Calculated properties

rhombohedral AlCrO3 (R-3) by r2SCAN+rVV10 -> atomic volume 9.0 Å³ per atom
Ruddlesden-Popper barium orthostannate (I4/mmm) by DFT (r2SCAN) -> atomic volume 16.4 Å³ per atom [experimental value: volume = 16.17 Å³/atom (diffraction)]